rev-vdW-DF2 run on GeSi2C2 [R3m, rhombohedral] finished: a-axis lattice constant = 2.895 Å, lattice parameter c = 52.53 Å, density = 3.993 g/cm3, mean nearest-neighbour (NN) spacing = 1.960 Å
PBE run on SnF2 [P41212] finished: ε(0) = 14.2
r2SCAN run on NbVN2 [Pmm2, orthorhombic] finished: formation energy from the elements = -1.31 eV per atom
PBE run on La3NbO7 [Cmcm, orthorhombic], -1.5% uniaxial strain along [100] finished: a-axis lattice constant = 11.02 Å, unit-cell parameter b = 7.673 Å, lattice parameter c = 7.865 Å, density = 6.206 g/cm3, mean nearest-neighbour (NN) spacing = 2.166 Å, minimum first-shell coordination distance d_min of La = 2.341 Å; vs experiment: La3NbO7 (Cmcm): a = 11.167, b = 7.629, c = 7.753 Å (diffraction, on the paper's own axes)
PBE run on ordered Rb0.6Na0.4Br [I4/mmm, tetragonal] finished: a-axis lattice constant = 4.773 Å, lattice parameter c = 33.13 Å, density = 3.088 g/cm3, mean nearest-neighbour (NN) spacing = 3.222 Å, minimum first-shell coordination distance d_min of Rb = 3.303 Å, maximum first-shell bond length around rubidium = 3.590 Å
r2SCAN run on RuNi [P4/mmm, tetragonal], +1.5% shear strain between [001] and [100] (remark: without LO-TO splitting) finished: highest Γ-point phonon frequency = 240 cm-1
PBE run on chromium(III) phosphide (CrP) [Fm-3m, cubic] finished: N(E) within ~0.2 eV of E_F = 0.564 states/eV per atom, mean Fermi velocity ⟨v_F⟩ = 4.735 10⁵ m/s, spin polarization near the Fermi level = 52.56 %, largest local spin magnetic moment μ_spin = 2.779 Bohr magnetons, structural energy difference relative to the Pnma form = 364.8 meV atom⁻¹
LDA run on ordered WS1.25Te0.75 [Pm, monoclinic] (remark: doubtful: the gap is so narrow that the bands may be inverted) finished: CBM effective mass = 0.42 m_0
PBE run on hexagonal Mg2Ni, at 10 GPa finished: a-axis lattice constant = 4.994 Å, lattice parameter c = 12.70 Å, density = 3.898 g/cm3, mean nearest-neighbour (NN) spacing = 2.548 Å, minimum first-shell coordination distance d_min of Ni = 2.497 Å, maximum first-shell bond length around nickel = 2.588 Å; vs experiment: Mg2Ni (Mg2Ni type, P6222) at ambient pressure: density 3.46 g/cm³; Mg2Ni (P6222) at ambient pressure: a = 5.216, c = 13.2 Å
PBE run on dicesium oxide (Cs2O) [R-3m, rhombohedral], -3% uniaxial strain along [1-100] finished: lattice parameter c = 22.57 Å, density = 4.027 g/cm3, mean nearest-neighbour (NN) spacing = 2.833 Å, minimum first-shell coordination distance d_min of O = 2.833 Å, maximum first-shell bond length around oxygen = 2.906 Å, average strain perpendicular to the loading direction = 0.879 %; vs experiment: unstrained Cs2O (R-3m): a = 4.256, c = 18.99 Å (X-ray powder diffraction); unstrained Cs2O (anti-CdCl2 type, R-3m): density 4.71 g/cm³ (powder, calculated from measured lattice constants, X-ray density)
PBEsol run on RhCu3 [Cmmm, orthorhombic], +1.5% biaxial strain in the (001) plane finished: maximum first-shell bond length around rhodium = 2.643 Å, relative change in the (001) interplanar spacing = -1.322 %
Stillinger-Weber (force field) run on Cd4Zn2S3Se3 [P3m1, trigonal] finished: volume = 24.5 Å³/atom
PBE run on NbW [Cmmm] finished: density = 13.59 g/cm3, mean nearest-neighbour (NN) spacing = 2.795 Å, a-axis lattice constant = 3.236 Å, unit-cell parameter b = 4.559 Å, lattice parameter c = 4.585 Å, mean W-site bond distance (CN = 8) = 2.801 Å
r2SCAN run on IrCu3 [Cmmm], at 12 GPa finished: a-axis lattice constant = 2.652 Å, unit-cell parameter b = 4.325 Å, lattice parameter c = 8.365 Å, density = 13.25 g/cm3, mean nearest-neighbour (NN) spacing = 2.429 Å, minimum first-shell coordination distance d_min of Ir = 2.537 Å
vdW-DF run on CdZn5SeTe5 [P3m1, trigonal], +0.8% biaxial strain in the (11-20) plane finished: directionally averaged hole effective mass (harmonic mean) = 0.300 m_0
PBEsol run on V4P2O [P-6m2, hexagonal], at 10 GPa finished: a-axis lattice constant = 3.429 Å, lattice parameter c = 8.296 Å, density = 5.539 g/cm3, mean nearest-neighbour (NN) spacing = 2.054 Å, minimum first-shell coordination distance d_min of P = 2.204 Å, maximum first-shell bond length around phosphorus = 2.842 Å